DFT results

When Zr2RuC [P63/mmc] is calculated with DFT-PBEsol, the lattice constant a is 3.210 Å, the lattice constant c is 13.61 Å, the density is 8.079 g/cm³ and the mean distance to the nearest neighbour is 2.409 Å.

Experimentally, BP (F-43m) at ambient pressure has a = 4.538 Å. Experimentally, BP (cubic, F-43m) at ambient pressure has a density of 2.9 g/cm³ (298 K). We ran DFT-PBEsol on c-BP (at 12 GPa) and found that its lattice constant a is 4.427 Å, its density is 3.199 g/cm³, its mean distance to the nearest neighbour is 1.917 Å, its shortest distance from B to its first shell of neighbours is 1.917 Å, its longest distance from B to its first shell of neighbours is 1.917 Å and its change in volume is -6.110 %.

When ZnMgTe₂ [P-4m2, no. 115] is calculated with DFT-PBEsol, the lattice constant a is 4.398 Å, the lattice constant c is 6.317 Å, the density is 4.687 g/cm³, the mean distance to the nearest neighbour is 2.679 Å, the shortest distance from Mg to its first shell of neighbours is 2.768 Å and the longest distance from Mg to its first shell of neighbours is 2.768 Å.

As measured, MgSe (Fm-3m) has a = 5.451 Å (NaCl type) and a density of 4.21 g/cm³ (rock salt). We ran DFT-PBEsol on B1 MgSe and found that its lattice constant a is 5.450 Å, its density is 4.239 g/cm³, its mean distance to the nearest neighbour is 2.725 Å, its shortest distance from Mg to its first shell of neighbours is 2.725 Å and its longest distance from Mg to its first shell of neighbours is 2.725 Å.

When MgZn2O3 [I4/mmm] (-1.5% uniaxial strain along [001]) is calculated with DFT-PBEsol, the lattice constant a is 3.025 Å, the lattice constant c is 12.54 Å, the density is 5.880 g/cm³, the mean distance to the nearest neighbour is 2.086 Å, the shortest distance from O to its first shell of neighbours is 2.079 Å and the longest distance from O to its first shell of neighbours is 2.139 Å.

When InSc3N (Pm-3m) is measured, a = 4.448 Å (diffraction). When antiperovskite InSc₃N [Pm-3m, no. 221] is calculated with DFT-PBEsol, the lattice constant a is 4.416 Å, the density is 5.085 g/cm³ and the mean distance to the nearest neighbour is 2.391 Å.

When AlWN₂ [P3m1, no. 156] is calculated with DFT-r2SCAN, the lattice constant a is 2.976 Å, the lattice constant c is 5.768 Å, the density is 8.962 g/cm³ and the mean distance to the nearest neighbour is 1.894 Å.

We ran DFT-PBEsol on AlInN₂ [P3m1, no. 156] and found that its lattice constant a is 3.307 Å, its lattice constant c is 5.454 Å, its density is 5.459 g/cm³, its mean distance to the nearest neighbour is 1.954 Å, its shortest distance from In to its first shell of neighbours is 2.096 Å and its longest distance from In to its first shell of neighbours is 2.178 Å.

In the lab, unstrained Ca2PI (R-3m) shows a = 4.31 Å. When Ca₂PI [R-3m, no. 166] (-0.8% biaxial strain in the (11-20) plane) is calculated with DFT-PBEsol, the lattice constant a is 4.227 Å, the lattice constant c is 21.81 Å, the density is 3.491 g/cm³, the mean distance to the nearest neighbour is 2.933 Å, the shortest distance from Ca to its first shell of neighbours is 2.809 Å and the longest distance from Ca to its first shell of neighbours is 2.823 Å.

We ran DFT-PBEsol on MoWTaP₃ [P3m1, no. 156] and found that its lattice constant a is 3.230 Å, its lattice constant c is 9.689 Å, its density is 10.50 g/cm³ and its mean distance to the nearest neighbour is 2.456 Å.

When Ti (hcp, P63/mmc) at ambient pressure is measured, a = 2.95, c = 4.69 Å (298 K). When Ti (hexagonal, P63/mmc) at ambient pressure is measured, the density is 4.54 g/cm³. We ran DFT-PBEsol on alpha-Ti [P63/mmc] (at 15 GPa) and found that its lattice constant a is 2.793 Å, its lattice constant c is 4.431 Å, its density is 5.309 g/cm³, its mean distance to the nearest neighbour is 2.740 Å, its shortest distance from Ti to its first shell of neighbours is 2.740 Å and its longest distance from Ti to its first shell of neighbours is 2.793 Å.

We ran DFT-PBEsol on Ga₄Ca [Fmmm, no. 69] and found that its lattice constant a is 6.092 Å, its lattice constant b is 6.075 Å, its lattice constant c is 10.60 Å, its density is 5.402 g/cm³, its mean distance to the nearest neighbour is 2.661 Å and its mean distance from Ca to its 16 nearest neighbours is 3.344 Å.

We ran DFT-r2SCAN on ZrSiC₂ [R3m, no. 160] (at 10 GPa) and found that its lattice constant a is 3.241 Å, its lattice constant c is 16.68 Å, its density is 4.707 g/cm³, its mean distance to the nearest neighbour is 1.941 Å, its shortest distance from Si to its first shell of neighbours is 1.862 Å and its longest distance from Si to its first shell of neighbours is 1.950 Å.

Experimentally, CeO2 (Fm-3m) at ambient pressure has a density of 7.28 g/cm³. Experimentally, CeO2 (fluorite, Fm-3m) at ambient pressure has a = 5.41 Å (X-ray diffraction). When ceria (CeO₂) (at 6 GPa) is calculated with DFT-PBEsol, the lattice constant a is 5.346 Å, the density is 7.484 g/cm³, the mean distance to the nearest neighbour is 2.315 Å, the shortest distance from Ce to its first shell of neighbours is 2.315 Å, the longest distance from Ce to its first shell of neighbours is 2.315 Å and the change in volume is -2.868 %.

Experiment gives unstrained NbSiAs (P4/nmm) a = 3.491, c = 7.899 Å. We ran DFT-PBEsol on NbSiAs [P4/nmm, no. 129] (+1% biaxial strain in the (001) plane) and found that its lattice constant a is 3.509 Å, its lattice constant c is 7.837 Å, its density is 6.742 g/cm³, its mean distance to the nearest neighbour is 2.610 Å, its shortest distance from As to its first shell of neighbours is 2.689 Å and its longest distance from As to its first shell of neighbours is 3.049 Å.

In the lab, Na3Sb (P63/mmc) shows a = 5.355, c = 9.496 Å (Na3As type) and a density of 2.67 g/cm³ (Na3As type). We ran DFT-PBEsol on hexagonal Na₃Sb and found that its lattice constant a is 5.318 Å, its lattice constant c is 9.463 Å, its density is 2.733 g/cm³ and its mean distance to the nearest neighbour is 3.109 Å.

In experiments on KCl (Fm-3m), a = 6.293 Å (sylvite) and the density is 1.99 g/cm³ (300 K). When B1 KCl is calculated with DFT-PBEsol, the lattice constant a is 6.247 Å, the density is 2.031 g/cm³, the mean distance to the nearest neighbour is 3.124 Å and the mean distance from Cl to its 6 nearest neighbours is 3.124 Å.

When NbTa₂N₃ [R32, no. 155] (+2.4% biaxial strain in the (0001) plane) is calculated with DFT-r2SCAN, the lattice constant a is 5.223 Å, the lattice constant c is 8.587 Å, the density is 12.20 g/cm³, the mean distance to the nearest neighbour is 2.246 Å, the shortest distance from N to its first shell of neighbours is 2.243 Å and the longest distance from N to its first shell of neighbours is 2.261 Å.

When BiTlSe₂ [C2/m, no. 12] is calculated with DFT-PBEsol, the lattice constant a is 7.345 Å, the lattice constant b is 4.242 Å, the lattice constant c is 7.784 Å, the density is 8.244 g/cm³, the mean distance to the nearest neighbour is 3.011 Å and the mean distance from Se to its 6 nearest neighbours is 3.071 Å.

Measurements on CdSe (zincblende, F-43m) at ambient pressure find a = 6.082 Å (300 K) and a density of 5.74 g/cm³ (300 K). We ran DFT-PBEsol on cubic CdSe [F-43m, no. 216] (at 3 GPa) and found that its lattice constant a is 5.979 Å, its density is 5.946 g/cm³, its mean distance to the nearest neighbour is 2.589 Å, its shortest distance from Se to its first shell of neighbours is 2.589 Å, its longest distance from Se to its first shell of neighbours is 2.589 Å and its change in volume is -4.971 %.

When AlInP₂ [P-4m2, no. 115] is calculated with DFT-PBEsol, the lattice constant a is 4.008 Å, the lattice constant c is 5.665 Å, the density is 3.718 g/cm³, the mean distance to the nearest neighbour is 2.420 Å, the shortest distance from In to its first shell of neighbours is 2.527 Å and the longest distance from In to its first shell of neighbours is 2.527 Å.

In experiments on CaCN2 (R-3m) at ambient pressure, a = 3.701, c = 14.714 Å (diffraction). In experiments on CaCN2 (hexagonal, R-3m) at ambient pressure, the density is 2.29 g/cm³ (298 K). We ran DFT-PBEsol on CaCN₂ [R-3m, no. 166] (at 2 GPa) and found that its lattice constant a is 3.608 Å, its lattice constant c is 14.75 Å, its density is 2.400 g/cm³, its mean distance to the nearest neighbour is 1.529 Å, its shortest distance from C to its first shell of neighbours is 1.233 Å and its longest distance from C to its first shell of neighbours is 1.233 Å.

Measurements on KMgF3 (Pm-3m) find a = 3.986 Å (diffraction) and a density of 3.2 g/cm³. We ran DFT-PBEsol on perovskite KMgF3 [Pm-3m] and found that its lattice constant a is 3.985 Å, its density is 3.160 g/cm³ and its mean distance to the nearest neighbour is 2.157 Å.

When C (diamond, Fd-3m) at ambient pressure is measured, a = 3.57 Å and the density is 3.513 g/cm³ (293 K, gem quality). When C [Fd-3m] (at 12 GPa) is calculated with DFT-PBEsol, the lattice constant a is 3.527 Å, the density is 3.638 g/cm³, the mean distance to the nearest neighbour is 1.527 Å, the shortest distance from C to its first shell of neighbours is 1.527 Å, the longest distance from C to its first shell of neighbours is 1.527 Å and the change in volume is -2.509 %.

As measured, CaCd (Pm-3m) has a = 3.83 Å (bcc). We ran DFT-PBEsol on B2 CaCd [Pm-3m] and found that its lattice constant a is 3.770 Å, its density is 4.726 g/cm³ and its mean distance to the nearest neighbour is 3.265 Å.

Experiment gives Al2Ba3Si2 (Immm) a = 4.204, b = 5.081, c = 19.57 Å (diffraction, on the paper's own axes). When Al₂Ba₃Si₂ [Immm, no. 71] is calculated with DFT-r2SCAN, the lattice constant a is 4.306 Å, the lattice constant b is 5.141 Å, the lattice constant c is 19.96 Å, the density is 3.925 g/cm³ and the mean distance to the nearest neighbour is 2.970 Å.

Measurements on CuAl (η, C2/m) find a density of 5.31 g/cm³. When CuAl [R-3m, no. 166] is calculated with DFT-PBEsol, the lattice constant a is 2.748 Å, the lattice constant c is 12.22 Å, the density is 5.643 g/cm³ and the mean distance to the nearest neighbour is 2.582 Å.

As measured, Mo2Zr (C15 Laves, Fd-3m) at ambient pressure has a density of 8.605 g/cm³ (polycrystal, X-ray density). As measured, Mo2Zr (Laves, Fd-3m) at ambient pressure has a = 7.598 Å. When C15 Mo₂Zr [Fd-3m, no. 227] (at 10 GPa) is calculated with DFT-PBEsol, the lattice constant a is 7.418 Å, the density is 9.213 g/cm³, the mean distance to the nearest neighbour is 2.774 Å, the shortest distance from Mo to its first shell of neighbours is 2.623 Å, the longest distance from Mo to its first shell of neighbours is 2.623 Å and the change in volume is -4.387 %.

When TiBaO3 (R3m) is measured, a = 5.654, c = 6.954 Å (diffraction). When TiBaO3 (phase II) is measured, the density is 6.02 g/cm³ (calculated density, as from X-ray cell). When rhombohedral TiBaO₃ is calculated with DFT-r2SCAN, the lattice constant a is 5.678 Å, the lattice constant c is 6.981 Å, the density is 5.961 g/cm³, the mean distance to the nearest neighbour is 2.067 Å, the shortest distance from O to its first shell of neighbours is 1.889 Å and the longest distance from O to its first shell of neighbours is 1.889 Å.

Measurements on unstrained Y (hcp, P63/mmc) find a = 3.65, c = 5.741 Å (298 K) and a density of 4.47 g/cm³ (298 K). When hcp Y [P6₃/mmc, no. 194] (-1.5% biaxial strain in the (11-20) plane) is calculated with DFT-PBEsol, the lattice constant a is 3.567 Å, the lattice constant c is 5.513 Å, the density is 4.802 g/cm³, the mean distance to the nearest neighbour is 3.447 Å, the shortest distance from Y to its first shell of neighbours is 3.447 Å and the longest distance from Y to its first shell of neighbours is 3.634 Å.

When unstrained SnPt (niggliite, nickeline group, P63/mmc) is measured, the density is 13.18 g/cm³. When unstrained SnPt (P63/mmc) is measured, a = 4.103, c = 5.428 Å (diffraction). We ran DFT-PBEsol on niggliite (SnPt) (-2.4% biaxial strain in the (0001) plane) and found that its lattice constant a is 4.025 Å, its lattice constant c is 5.532 Å, its density is 13.43 g/cm³, its mean distance to the nearest neighbour is 2.704 Å, its shortest distance from Pt to its first shell of neighbours is 2.704 Å and its longest distance from Pt to its first shell of neighbours is 2.766 Å.

When TiAl (tetragonal P4/mmm) is measured, a = 2.831, c = 4.067 Å (phase in multiphase Ta-doped Ti-Al alloy, XRD Rietveld refinement). When TiAl (γ, P4/mmm) at ambient pressure is measured, the density is 3.83 g/cm³. When gamma-TiAl [P4/mmm] (at 4 GPa) is calculated with DFT-PBEsol, the lattice constant a is 2.769 Å, the lattice constant c is 3.988 Å, the density is 4.064 g/cm³, the mean distance to the nearest neighbour is 2.769 Å, the shortest distance from Al to its first shell of neighbours is 2.769 Å and the longest distance from Al to its first shell of neighbours is 2.795 Å.